{"compound": "MgScZnNi", "space_group": "F-43m", "method": "HISS", "calculated band gap [eV]": 0.00}
{"compound": "Mg3Zn2O5", "space_group": "I4/mmm", "method": "B3LYP", "calculated band gap [eV]": 4.44}
{"compound": "TlGaSSe", "space_group": "P63mc", "system": "+3.6% biaxial strain in the (0001) plane, other dimensions held", "method": "TPSSh", "remark": "doubtful", "calculated band gap [eV]": 0.47}
{"compound": "Pb2Sb2O4BrCl", "space_group": "Amm2", "system": "+1.6% uniaxial strain along [001], other dimensions held", "method": "hybrid DFT (HSE06)", "calculated band gap [eV]": 2.89}
{"compound": "PbHgS2", "space_group": "Pmc21", "method": "hybrid DFT (HSE06)", "calculated band gap [eV]": 1.98}
{"compound": "Sr3GaPO3", "space_group": "P63/mmc", "method": "mTASK", "calculated band gap [eV]": 2.66}
{"compound": "InGa3O6", "space_group": "Cm", "experimental value": "In0.5Ga1.5O3 (alloy, monoclinic beta-Ga2O3 type (dominant), C2/m): band gap 4.55 eV (film)", "method": "DD-r²SCANH", "calculated band gap [eV]": 4.96}
{"compound": "PbSc2SnO6", "space_group": "R3", "method": "B1WC", "calculated band gap [eV]": 3.48}
{"compound": "Zr2TiHfO8", "space_group": "C222", "system": "on the lattice of Zr2TiGeO8", "method": "vdW-DF", "calculated band gap [eV]": 3.17}
{"compound": "Zr2CuZn", "space_group": "P4/mmm", "method": "mBEEF", "calculated band gap [eV]": 0.00}
{"compound": "MgHfNi2", "space_group": "Fm-3m", "method": "hybrid DFT (HSE06)", "calculated band gap [eV]": 0.00}
{"compound": "AgCu2PS4", "space_group": "Pmn21", "method": "r²SCAN0", "calculated band gap [eV]": 3.47}
{"compound": "Cu7Ge", "space_group": "Fm-3m", "method": "hybrid DFT (HSE06)", "calculated band gap [eV]": 0.00}
{"compound": "Ir2AgAuSn8", "space_group": "I4/mmm", "system": "+2.25% shear strain between [001] and [100]", "method": "vdW-DF-cx", "calculated band gap [eV]": 0.00}
{"compound": "ottemannite Sn2S3", "space_group": "Pnma", "system": "-1% biaxial strain in the (001) plane", "experimental value": "unstrained Sn2S3 (Pnma): band gap 1.1 eV (single crystal, 300 K, indirect, XPS and IPES)", "method": "DD-RSH-CAM+SOC", "calculated band gap [eV]": 1.32}
{"compound": "Ca2Al2Se5", "space_group": "P-3m1", "system": "+1.5% biaxial strain in the (0001) plane, other dimensions held", "method": "GLLB-SC", "calculated band gap [eV]": 2.30}
{"compound": "Ga2AlBP4", "space_group": "R3m", "system": "on the lattice of Ga2AlBAs4", "method": "HISS", "calculated band gap [eV]": 1.70}
{"compound": "wurtzite BeO", "space_group": "P63mc", "system": "+2.25% shear strain between [1-100] and [11-20]", "experimental value": "unstrained BeO (P63mc): band gap 10.6 eV", "method": "hybrid DFT (HSE06)", "calculated band gap [eV]": 9.55}
{"compound": "scheelite-type strontium molybdate", "method": "hybrid DFT (HSE06)", "calculated band gap [eV]": 5.22}
{"compound": "Y2In2GaN5", "space_group": "R-3m", "system": "-1.5% biaxial strain in the (10-10) plane", "method": "hybrid DFT (HSE06)", "calculated band gap [eV]": 2.44}
{"compound": "ScAlN2", "space_group": "R-3m", "system": "at 4 GPa", "method": "LAK", "calculated band gap [eV]": 1.36}
{"compound": "La2Al2Se3S", "space_group": "Pm", "method": "HISS", "calculated band gap [eV]": 1.84}
{"compound": "InAlBP3", "space_group": "P3m1", "method": "DFT (LDA)", "calculated band gap [eV]": 0.21}
{"compound": "TaNbP4", "space_group": "P1", "method": "HISS", "calculated band gap [eV]": 0.00}
{"compound": "Tl3TeBr", "space_group": "C2/m", "system": "+3% biaxial strain in the (100) plane, other dimensions held", "method": "hybrid DFT (HSE06)", "calculated band gap [eV]": 1.03}
{"compound": "ZnCd3S2Se2", "space_group": "R3m", "method": "HISS", "calculated band gap [eV]": 0.78}
{"compound": "Pd2Au", "space_group": "C2/c", "method": "hybrid DFT (HSE06)", "calculated band gap [eV]": 0.00}
{"compound": "MgSc2O4", "space_group": "Fd-3m", "method": "v2-sregTM", "calculated band gap [eV]": 4.09}
{"compound": "RuWO5", "space_group": "Amm2", "method": "HISS", "calculated band gap [eV]": 0.00}
{"compound": "SrLaIr", "space_group": "P3m1", "method": "TPSS", "calculated band gap [eV]": 0.00}
{"compound": "NaIn2I3", "space_group": "Immm", "system": "-3% biaxial strain in the (010) plane", "method": "SCAN+rVV10", "calculated band gap [eV]": 1.54}
{"compound": "Cu2HgSnSe2Te2", "space_group": "Fmm2", "system": "+1% uniaxial strain along [010]", "method": "hybrid DFT (HSE06)", "remark": "doubtful", "calculated band gap [eV]": 0.25}